r2SCAN predicts that a (111) slab of Fe₃Sn (Pm3̄m) (6.5 Å film) has an electronic density of states near the Fermi level (within about 0.2 eV) of 0.867 states/eV per atom, a spin polarization P close to the Fermi level of -47.31 % and a maximum atom-resolved spin moment of 2.881 μB. PBEsol predicts that a sheet of AsP has a conduction band minimum below the vacuum level of 4.04 eV. PBEsol gives NbRh (P2/m) a volume per atom of 15.3 Å3/atom. Experiment gives NbRh (P4/mmm) a volume of 15.38 Å³/atom (diffraction). HSE06 gives GaLa₃O₆ (Cmc2₁) a calculated width of the largest electronic gap close to EF of 5.509 eV and a calculated HOMO-LUMO gap of 5.509 eV. WC gives V_Nb× in Ge₂Nb₂Ti (P4/mbm) (30-atom cell) an electronic density of states near the Fermi level (within about 0.4 eV) of 0.513 states/eV per atom. LDA predicts that the (001) surface of Sc2Ge (P4/nmm) (7.4 Å film) has a work function of 3.44 eV. PBEsol predicts that Bi_As (next to 6 Zr) in ordered Hf₀.₂₅Zr₀.₇₅Sb₀.₅As₀.₅ (P3m1) (1 in 8) has an electronic density of states near the Fermi level (within about 0.4 eV) of 0.334 states/eV per atom. r2SCAN gives a (010)-cut slab of AgIn₅ (about 13 Å thick, with Cd for the outermost In) a calculated band gap Eg of 0.00 eV. rVV10 gives N_O (next to 1 W) in ordered BaW₀.₅Mo₀.₅O₄ (I4̄) (1 in 16) a calculated width of the largest electronic gap close to EF of 2.760 eV and a calculated HOMO-LUMO gap of 0.584 eV. r2SCAN+D3(BJ) gives a (112̄0) slab of IrKS₂ (R3̄m) (9.3 Å film) a surface energy of 1.19 J/m². HISS gives Hf substituting for Zr (site 1 of 2) in ZrPdAs (P63/mmc) (1 in 16) a calculated HOMO-LUMO gap of 0.047 eV. r2SCAN+SOC predicts that Zr_Ti (site 4 of 4) in Hf₂N₇NbTi₄ (I4mm) (12.5% Zr) has an electronic density of states near the Fermi level (within about 0.4 eV) of 0.388 states/eV per atom. PBEsol gives AsN₂U₂ (P3̄m1) an electronic density of states near the Fermi level (within about 0.2 eV) of 1.698 states/eV per atom, a spin polarization P close to the Fermi level of 62.19 % and a maximum atom-resolved spin moment of 1.038 μB. Measurements on it find an ordered moment of 1.3 μB (for U, 4.2 K). DSH predicts that hexagonal LiO (P6₃/mmc) has a calculated width of the largest electronic gap close to EF of 7.135 eV and a calculated HOMO-LUMO gap of 7.135 eV. Experiment gives LiO (P63/mmc) an optical gap of 3.0 eV (powder, 295 K, UV/Vis diffuse reflectance). PBEsol gives V_Ru× (site 1 of 3) in RhRu₅ (P6̄m2) (54-atom cell) an electronic density of states near the Fermi level (within about 0.4 eV) of 0.905 states/eV per atom. r2SCAN predicts that Sn_Ge in GeHfPt (Pnma) (1 in 8) has an a-axis length of 6.665 Å, a cell length b of 3.993 Å, a c-axis length of 7.693 Å, an average distance from the dopant site to its 9 nearest neighbors of 2.796 Å and a relative change in volume per atom of 2.006 %. HSE06 gives Lu substituting for Nb in InNbO4 (P2/c) (12.5% Lu) a calculated width of the largest electronic gap close to EF of 2.811 eV, a calculated HOMO-LUMO gap of 1.811 eV, a total spin moment per cell of 2 μB and a maximum atom-resolved spin moment of 0.818 μB. rVV10 gives an atomically thin sheet of Se₂Zr (R3̄m) (3 layers) a cleaving energy of 0.37 J/m². rev-vdW-DF2 gives a (010) slab of Pd₂Si₂Zr (Cmc2₁) (22.4 Å film) an electronic density of states near the Fermi level (within about 0.2 eV) of 0.453 states/eV per atom. rev-vdW-DF2 predicts that Al_W in P₂W (C2/m) (1 in 12) (remark: doubtful: it includes the strain energy of another functional's geometry) has a substitution energy of 1.31 eV. MACE-MPA-0 (machine-learned potential) predicts that a (100) slab of GeO₄Ti (C2/m) (14.0 Å film) has a surface energy of 1.02 J/m². LDA predicts that an atomically thin sheet of ordered GeS₀.₂₅Se₀.₇₅ has an ionization potential (IP) of 4.60 eV. LDA gives the (100) surface of CaAg2GaS4 (I-42m) (6.8 Å film) a work function of 6.41 eV. HSE12 predicts that ordered Sc₅Sn₀.₅Si₀.₅Se₄ (P4/m) has a calculated band gap Eg of 0.00 eV. OFR2 predicts that Co_Ir× (next to 8 Ir and 5 Si) in CoIr₃Si₂ (Pmc2₁) (24-atom cell) has an electronic density of states near the Fermi level (within about 0.4 eV) of 0.607 states/eV per atom, a spin polarization P close to the Fermi level of -10.85 %, a total spin moment per cell of 6.216 μB and a maximum atom-resolved spin moment of 1.253 μB. PBEsol predicts that a neutral Co-on-Al antisite in Mn2IrRhCo2Al2 (P-4m2) (32-atom cell) has an electronic density of states near the Fermi level (within about 0.4 eV) of 0.678 states/eV per atom, a spin polarization P close to the Fermi level of 43.40 %, a total spin moment per cell of 36.3 μB and a maximum atom-resolved spin moment of 3.037 μB. LDA predicts that Sb_Si (site 3 of 7) in Si₇Sn₅ (Pmm2) (1 in 14) has a calculated HOMO-LUMO gap of 0.000 eV. LDA predicts that an atomically thin sheet of AlB₇N₄P₄ (Cm) (1 layer) has an electronic density of states near the Fermi level (within about 0.2 eV) of 0.074 states/eV per atom. HISS gives Sc2PdPt8Bi (Cm) (close pair) an electronic density of states near the Fermi level (within about 0.4 eV) of 0.381 states/eV per atom. HSE06 predicts that Ag_Cu (4-fold site) in Al₄Cu₃La₂Pd (C222) (1 in 9) (remark: doubtful: it includes the strain energy of another functional's geometry) has a substitution energy of 0.02 eV. r2SCAN gives As_Bi in BiSbZr₆ (Pm3̄) (1 in 4) an electronic density of states near the Fermi level (within about 0.4 eV) of 1.200 states/eV per atom. MS-PBEl gives Cu₁₃Ni₂ (P1̄) an electronic density of states near the Fermi level (within about 0.4 eV) of 0.423 states/eV per atom.